Volume, by material and method

### GeAsSe (Pnna)
| source | value | notes |
|---|---|---|
| r2SCAN+D3(BJ) | 25.64 Å³/atom | calculated |
| r²SCAN | 27.05 Å³/atom | calculated |
| PET-OMat-S+D3(BJ) (machine-learned potential) | 25.27 Å³/atom | calculated |
| PBE+D3(BJ) | 24.93 Å³/atom | calculated |
| rVV10 | 26.66 Å³/atom | calculated |
| LDA | 23.88 Å³/atom | calculated |
| r2SCAN+rVV10 | 25.7 Å³/atom | calculated |
| PET-MAD-S 1.6+D3(BJ) (machine-learned potential) | 25.67 Å³/atom | calculated |
| measured | 24.94 Å³/atom | diffraction |

### Na3TlO2 (Pnma)
| source | value | notes |
|---|---|---|
| r²SCAN | 17 Å³/atom | calculated |
| measured | 17.18 Å³/atom | diffraction |

### hexagonal Mg2Ni (P6222)
| source | value | notes |
|---|---|---|
| GGA-PBE | 17.16 Å³/atom | calculated |
| PET-OMat-S (machine-learned potential) | 16.98 Å³/atom | calculated |
| LDA | 16 Å³/atom | calculated |
| GGA-PBEsol | 16.62 Å³/atom | calculated |
| r²SCAN | 16.72 Å³/atom | calculated |
| PET-OMAD-S (machine-learned potential) | 16.63 Å³/atom | calculated |
| SevenNet-0 (machine-learned potential) | 17.08 Å³/atom | calculated |
| MACE-MPA-0 (machine-learned potential) | 17.32 Å³/atom | calculated |
| measured | 17.25 Å³/atom | diffraction |
| measured | 17.17 Å³/atom | diffraction |

### C5H12N2S (C2/c)
| source | value | notes |
|---|---|---|
| r2SCAN+rVV10 | 8.5 Å³/atom | calculated |
| measured | 8.94 Å³/atom | 100 K, diffraction |

### Rb2TbGaSi4O12 (C2/c)
| source | value | notes |
|---|---|---|
| r²SCAN | 15.28 Å³/atom | calculated |
| measured | 15.33 Å³/atom | 293 K, diffraction |

### CaCu5-type YFe5 (P6/mmm)
| source | value | notes |
|---|---|---|
| r²SCAN | 14.94 Å³/atom | calculated |
| measured | 13.90 Å³/atom | diffraction |

### CH3Cl3Te (P21/c)
| source | value | notes |
|---|---|---|
| r2SCAN+rVV10 | 18.41 Å³/atom | calculated |
| r2SCAN+D3(BJ) | 18.45 Å³/atom | calculated |
| rev-vdW-DF2 | 18.52 Å³/atom | calculated |
| PET-MAD-S 1.6+D3(BJ) (machine-learned potential) | 18.78 Å³/atom | calculated |
| measured | 18.84 Å³/atom | diffraction |

### alpha-PdSn2
| source | value | notes |
|---|---|---|
| HSE | 21.68 Å³/atom | calculated |
| MACE-MPA-0 (a learned potential that was trained on PBE), at its own relaxed structure and not DFT's | 22.31 Å³/atom | calculated |
| GGA-PBE | 22.49 Å³/atom | calculated |
| PET-OMATPES (a learned potential that was trained on r2SCAN), at its own relaxed structure and not DFT's | 21.89 Å³/atom | calculated |
| GGA-PBEsol | 21.39 Å³/atom | calculated |
| r²SCAN | 21.83 Å³/atom | calculated |
| r2SCANh | 21.6 Å³/atom | calculated |
| optB86b-vdW | 21.97 Å³/atom | calculated |
| measured | 21.37 Å³/atom | diffraction |

### orthorhombic inverse perovskite Ca3SiO (Pnma)
| source | value | notes |
|---|---|---|
| GGA-PBEsol | 20.33 Å³/atom | calculated |
| r²SCAN | 20.76 Å³/atom | calculated |
| GGA-PBE | 21.08 Å³/atom | calculated |
| r2SCAN+rVV10 | 20.56 Å³/atom | calculated |
| PET-MAD-S 1.6 (machine-learned potential) | 20.74 Å³/atom | calculated |
| MACE-MPA-0 (machine-learned potential) | 21.54 Å³/atom | calculated |
| vdW-DF2 | 21.81 Å³/atom | calculated |
| HSE | 20.85 Å³/atom | calculated |
| measured | 20.98 Å³/atom | diffraction |

### PrBi2O4Br (P4/mmm)
| source | value | notes |
|---|---|---|
| GGA-PBEsol | 17.44 Å³/atom | calculated |
| r²SCAN | 18.37 Å³/atom | calculated |
| r2SCAN+rVV10 | 18.01 Å³/atom | calculated |
| HSE | 18.3 Å³/atom | calculated |
| MACE-MPA-0 (machine-learned potential) | 18.73 Å³/atom | calculated |
| measured | 17.89 Å³/atom | diffraction |

### C6H18CoHgN4S5Sb2 (P-1)
| source | value | notes |
|---|---|---|
| r2SCAN+rVV10 | 11.55 Å³/atom | calculated |
| measured | 11.86 Å³/atom | 296 K, diffraction |

### C12H10Br2 (C2/c)
| source | value | notes |
|---|---|---|
| r2SCAN+rVV10 | 10.41 Å³/atom | calculated |
| measured | 10.94 Å³/atom | 133 K, diffraction |

### C18H26Cl2N2 (P-1)
| source | value | notes |
|---|---|---|
| r2SCAN+rVV10 | 8.95 Å³/atom | calculated |
| measured | 9.48 Å³/atom | 150 K, diffraction |

### Sr5Cd2Sb5F (Cmcm)
| source | value | notes |
|---|---|---|
| r2SCAN+rVV10 | 29.93 Å³/atom | calculated |
| measured | 29.84 Å³/atom | 120 K, diffraction |

### LaCuSi (P63/mmc)
| source | value | notes |
|---|---|---|
| GGA-PBEsol | 20.71 Å³/atom | calculated |
| HISS | 21.57 Å³/atom | calculated |
| r²SCAN | 21.51 Å³/atom | calculated |
| PET-OMat-S (machine-learned potential) | 21.43 Å³/atom | calculated |
| HSE | 21.58 Å³/atom | calculated |
| GGA-PBE | 21.63 Å³/atom | calculated |
| LDA | 20.26 Å³/atom | calculated |
| PBEsol+U | 20.72 Å³/atom | calculated |
| measured | 21.41 Å³/atom | diffraction |

### Sr3Sn2O7 (Cmcm)
| source | value | notes |
|---|---|---|
| r2SCANh | 14.07 Å³/atom | calculated |
| rigid-ion Morse (force field) | 14.37 Å³/atom | calculated |
| HSE | 14.13 Å³/atom | calculated |
| GGA-PBEsol | 14.13 Å³/atom | calculated |
| r2SCAN+rVV10 | 14.07 Å³/atom | calculated |
| MACE-MPA-0 (machine-learned potential) | 14.67 Å³/atom | calculated |
| r²SCAN | 14.2 Å³/atom | calculated |
| SevenNet-0 (machine-learned potential) | 14.72 Å³/atom | calculated |
| measured | 14.12 Å³/atom | diffraction |